{"formula": "Ca3La2", "sg": "R-3m, no. 166", "case": "neutral Ca vacancy (next to 9 Ca and 3 La), periodic cell with 35 atoms", "xc": "OFR2", "D(E) averaged from about 0.4 eV below to about 0.4 eV above EF [states/eV per atom]": 1.392}
{"formula": "TaO2", "sg": "I41/a, no. 88", "xc": "HSE06", "theoretical largest Eg near the Fermi energy [eV]": 2.231, "theoretical occupied-unoccupied gap [eV]": 1.152, "observed": "TaO2 (P42/mnm): band gap 0.3 eV (film, spectroscopic ellipsometry)"}
{"formula": "6R-TaS2", "sg": "R3m, no. 160", "case": "Sb on the S site (site 1 of 4), 1 out of 16", "xc": "HSE06+D3(BJ)", "remark": "doubtful: the cells may differ in a second way, such as a distortion that only some of them made, so their differences needn't come from the stated change", "D(E) averaged from about 0.4 eV below to about 0.4 eV above EF [states/eV per atom]": 0.368}
{"formula": "Co12Cu3Pd", "sg": "P-6m2, no. 187", "xc": "PBEsol", "ΔEf [eV per atom]": 0.06}
{"formula": "In2Ga6As5Sb3", "sg": "P3m1, no. 156", "case": "Ge on the As site (site 3 of 5), 1 out of 15", "xc": "r2SCAN", "remark": "doubtful", "substitution energy [eV]": 0.96}
{"formula": "Mg2ZrRh", "sg": "F-43m, no. 216", "case": "neutral Rh vacancy, 32-atom cell, chemical potentials of the pure elements", "xc": "PET-OMAD-S (machine-learned potential)", "energy of formation [eV]": 3.07}
{"formula": "Cu2Sb-type MnAlGe", "sg": "P4/nmm", "case": "(100) surface, 7.7 Å film", "xc": "PET-OMat-S (machine-learned potential)", "surface formation energy [J m-2]": 1.33}
{"formula": "CaNiSb2", "sg": "P4/nmm", "case": "(100) surface, 8.6 Å film", "xc": "r2SCAN", "surface formation energy [J m-2]": 0.61}
{"formula": "InGa2AlP4", "sg": "Pmm2, no. 25", "case": "neutral Al vacancy, periodic cell with 32 atoms", "xc": "HSE06", "remark": "doubtful: the moment doesn't fit the electron count, so bands are partly filled on this k-mesh", "theoretical largest Eg near the Fermi energy [eV]": 1.463, "theoretical occupied-unoccupied gap [eV]": 0.000, "cell spin magnetic moment [μB]": 1.502, "highest spin moment of any atom [μB]": 0.325}
{"formula": "Heusler HfNi2Al", "sg": "Fm-3m, no. 225", "case": "(110)-oriented surface, 4.3 Å slab", "xc": "TM", "work function [eV]": 4.07}
{"formula": "SrMg2Ag9", "sg": "R-3m", "case": "neutral Sr vacancy, 48-atom cell, from the pure elements", "xc": "r2SCAN+SOC", "remark": "doubtful: it includes the strain energy of another functional's geometry", "energy of formation [eV]": 2.53}
{"formula": "HfSe3", "sg": "P21/m, no. 11", "case": "Be on the Se site (site 3 of 3), 1 out of 24", "xc": "r2SCAN+rVV10", "remark": "doubtful: it includes the strain energy of another functional's geometry", "substitution energy [eV]": 1.85}
{"formula": "Bi4Sb2S2Te7", "sg": "P1, no. 1", "case": "sheet, 2-layer stack", "xc": "TASK", "remark": "doubtful", "E_vac − E_CBM [eV]": 4.46}
{"formula": "Rh2PdZn9", "sg": "P4/mmm, no. 123", "xc": "vdW-DF-C09", "D(E) averaged from about 0.4 eV below to about 0.4 eV above EF [states/eV per atom]": 0.384}
{"formula": "Bi3Se4", "sg": "R-3m, no. 166", "case": "Ti on the Bi site (site 1 of 2), 1 out of 12", "xc": "r2SCAN+D3(BJ)-ATM", "substitution energy [eV]": -1.48}
{"formula": "Ti2In5", "sg": "P4/mbm", "case": "Tl substituting for In (site 1 of 2), 1 in 20", "xc": "r2SCAN-L", "D(E) averaged from about 0.4 eV below to about 0.4 eV above EF [states/eV per atom]": 0.679}